1. ScPO$_{4}$ (P2$_{1}$/c, no. 14): HSE12 calculated energy gap 5.55 eV [experiment: ScPO4 (I41/amd): optical gap = 7.0 eV (single crystal, excitonic)]